Calculated properties

Task: estimate the MACE-MPA-0 (machine-learned potential) result for WFe2 (space group P63/mmc).
Answer: volume 12 Å³ per atom

In the lab, unstrained ZnO (P63mc) shows a volume of 11.90 Å³/atom (298 K, diffraction).
Q: What does RPBE give for BCT-zinc(II) oxide (+2% uniaxial strain along [001])?
A: The volume is 13 Å³ per atom.

Q: What does PET-OMat-S (machine-learned potential) give for Mo3CrN4 (space group C2/m) (+1% uniaxial strain along [0001])?
A: The volume is 10 Å³ per atom.

Task: estimate the rev-vdW-DF2 result for ordered ZnS0.25Se0.75 (space group Pmm2) (at 2 GPa).
Answer: volume 20 Å³ per atom

Experiment gives CuGaSe2 (I-42d) a volume of 21.76 Å³/atom (293 K, diffraction).
Q: What does PBEsol give for chalcopyrite CuGaSe2 (space group I-42d)?
A: The volume is 22 Å³ per atom.

Q: What does CHGNet 0.3.0 (machine-learned potential) give for FeNiO2 (space group C2/m) (-2.25% uniaxial strain along [010]) (remark: doubtful: it relaxed to a cell whose proportions differ from the given one's by over 8%)?
A: The volume is 10 Å³ per atom.

Task: estimate the SevenNet-l3i5 (machine-learned potential) result for Ge2O6ScTa (space group Fm-3m) (at 4 GPa).
Answer: volume 13 Å³ per atom

Measurements on CuAlO2 (R-3m) find a volume of 10.04 Å³/atom (diffraction).
Q: What does PBEsol give for delafossite CuAlO2 (space group R-3m)?
A: The volume is 10 Å³ per atom.

Q: What does PET-MAD-S 1.6 (machine-learned potential) give for C8PbSi7 (space group P3m1)?
A: The volume is 11 Å³ per atom.

Task: estimate the r2SCAN result for ReW3 (space group Immm) (+3% uniaxial strain along [001]).
Answer: volume 16 Å³ per atom

Q: What does PBEsol give for ordered Hf0.2Zr0.8N (space group Immm)?
A: The volume is 12 Å³ per atom.

Task: estimate the PBE+D3(BJ) result for Bi2MnSe2Te2 (space group R3m) (-1% biaxial strain in the (0001) plane).
Answer: volume 28 Å³ per atom

Q: What does SevenNet-l3i5 (machine-learned potential) give for C2MoSi (space group P63mc) (+1% biaxial strain in the (0001) plane)?
A: The volume is 12 Å³ per atom.

Q: What does revPBE+D3(BJ) give for AgBiSeTe (space group R3m) (+1.2% biaxial strain in the (11-20) plane)?
A: The volume is 31 Å³ per atom.

Measurements on unstrained NaMnO2 (C2/m) find a volume of 10.70 Å³/atom (diffraction).
Q: What does PBE give for NaMnO2 (sodium manganese dioxide) (space group P-1) (+0.5% uniaxial strain along [001])?
A: The volume is 11 Å³ per atom.

Q: What does PBE+U give for Gd2Ir3Pb5 (space group Cmc21)?
A: The volume is 24 Å³ per atom.

Task: estimate the PBEsol result for AlN5Sc3Y (space group Imm2) (+1.2% biaxial strain in the (010) plane).
Answer: volume 12 Å³ per atom

Task: estimate the PBEsol result for HfO6Pb2Sn (space group Amm2).
Answer: volume 14 Å³ per atom

Task: estimate the LDA result for CoFeNi4Pt2 (space group Pmmm) (-0.8% biaxial strain in the (001) plane).
Answer: volume 11 Å³ per atom

Q: What does GFN1-xTB (tight binding) give for Ge9Si2Sn (space group P3m1) (-2.4% biaxial strain in the (0001) plane)?
A: The volume is 24 Å³ per atom.

Task: estimate the PBE+D3 result for Bi2Ga4PSb (space group I-42m) (at 1 GPa).
Answer: volume 28 Å³ per atom

Q: What does PBE give for Co2Ge3Ni2Si (space group Pm)?
A: The volume is 13 Å³ per atom.

Task: estimate the SevenNet-l3i5+D3(BJ) (machine-learned potential) result for Cd3HgSe2Te2 (space group P3m1).
Answer: volume 32 Å³ per atom

Q: What does MACE-MPA-0 (machine-learned potential) give for ordered Si2.5Ge0.5C2 (space group P3m1) (at 4 GPa) (remark: doubtful: it relaxed to a cell whose proportions differ from the given one's by over 8%)?
A: The volume is 12 Å³ per atom.

Task: estimate the PBEsol result for La5ScO9 (space group P3m1).
Answer: volume 15 Å³ per atom

Q: What does PET-OMat-S (machine-learned potential) give for BiGaGeS4 (space group I-4m2)?
A: The volume is 22 Å³ per atom.

Task: estimate the CHGNet 0.3.0 (machine-learned potential) result for As2BeCe2Te (space group P-6m2) (at 3 GPa) (remark: doubtful: it relaxed to a cell whose proportions differ from the given one's by over 8%).
Answer: volume 29 Å³ per atom

Measurements on unstrained BaTiO3 (P4mm) find a volume of 12.85 Å³/atom (diffraction).
Q: What does PET-MAD-S 1.6 (machine-learned potential) give for tetragonal perovskite barium titanium oxide (-1.5% biaxial strain in the (100) plane)?
A: The volume is 13 Å³ per atom.

Task: estimate the LDA result for ordered Ge0.625Si0.375 (space group R3m) (+3% biaxial strain in the (0001) plane).
Answer: volume 22 Å³ per atom

Q: What does PBE give for AlAsInSb (space group Pmm2)?
A: The volume is 30 Å³ per atom.

In experiments on MoN (P63mc), the volume is 10.01 Å³/atom (diffraction).
Q: What does PET-OMAD-S (machine-learned potential) give for MoN (space group F-43m)?
A: The volume is 12 Å³ per atom.

Q: What does LDA give for ordered In0.8Ga0.2Sb (space group Cm)?
A: The volume is 33 Å³ per atom.